HfN in P6$_3$/mmc, hexagonal, (10$\bar{1}$0) face, 10.8 Å film
functional: RPBE
remark: doubtful: it includes the strain energy of another functional's geometry
E$_{surf}$: 2.09 J m-2

ZrNBr, carbon-for-nitrogen substitution in a sheet, 1 in 8
functional: WC
remark: doubtful
net spin magnetisation per cell: 0.049 Bohr magnetons
maximum local spin moment: 0.021 Bohr magnetons

HfZr$_3$CN$_3$ in Amm2, orthorhombic, neutral nitrogen interstitial, 32-atom cell
functional: DFT (PBEsol)
maximum host-atom displacement: 0.210 Å

K$_3$S$_2$O in P3, trigonal
functional: PBE+D2
remark: doubtful: it includes the strain energy of another functional's geometry
ΔE$_{mix}$ vs. P$\bar{6}$2m KS and P$\bar{6}$2m KO: -37.65 meV per atom

In$_3$Ga$_2$AsSb$_4$ in R3m, rhombohedral, (11$\bar{2}$0) face, 9.0 Å film
functional: DFT (PBE)
E$_{surf}$: 0.36 J m-2

AlGaMgO$_4$ in R3m, rhombohedral, nitrogen-for-oxygen substitution (next to 1 Ga and 3 Mg), 6.25% N
functional: DFT (LDA)
net spin magnetisation per cell: 1 Bohr magnetons
maximum local spin moment: 0.744 Bohr magnetons

BaSrSnTiO$_6$ in Pmmm, orthorhombic
functional: DFT (LDA)
electron effective mass: 0.40 m_0

AlInGa6N8 in Cm
functional: DFT (r2SCAN)
average distance d$_{avg}$ from In to the 4 nearest atoms: 2.111 Å
average distance d$_{avg}$ from Al to the 4 nearest atoms: 1.907 Å

ordered W$_{0.25}$Mo$_{0.75}$S$_2$ in Pmm2, orthorhombic
functional: rev-vdW-DF2
remark: doubtful
electron effective mass: 0.72 m_0

1T-HfS2 in P-3m1, neutral H interstitial, under +3% of biaxial strain in the (0001) plane, 27-atom cell
functional: mBJ
maximum local spin moment: 0.093 Bohr magnetons

Ti$_3$VMn$_4$B$_4$ in Amm2, orthorhombic
functional: SevenNet-l3i5 (machine-learned potential)
incompressibility: 269 GPa

GeSn$_2$SiO$_8$ in Imm2, orthorhombic
functional: DFT (PBE)
E$_{form}$: -1.79 eV/atom

cubic perovskite SrFeO$_3$ in Pm$\bar{3}$m, cubic
functional: HSEsol
maximum local spin moment: 3.670 Bohr magnetons
experiment: ordered moment = 2.96 μB (cubic perovskite, single crystal, for Fe, 2 K, single-crystal neutron diffraction)

ordered Ga$_{0.8}$Al$_{0.2}$As in Cm, monoclinic
functional: DFT (r2SCAN)
a: 6.945 Å
b: 4.009 Å
cell length c: 16.52 Å
theoretical density: 4.961 g cm⁻³
mean nearest-neighbour (NN) spacing: 2.453 Å
interaxial angle β in the conventional cell: 98.06 deg

PdAu in R$\bar{3}$m, rhombohedral, (11$\bar{2}$0) face, 10.1 Å film
functional: DFT (PBE)
remark: doubtful
D(E) averaged from about 0.2 eV below to about 0.2 eV above E$_F$: 0.814 states/eV per atom

antiperovskite Rb3AuO in Pm-3m
functional: DFT (PBE)
E$_{form}$: -0.65 eV/atom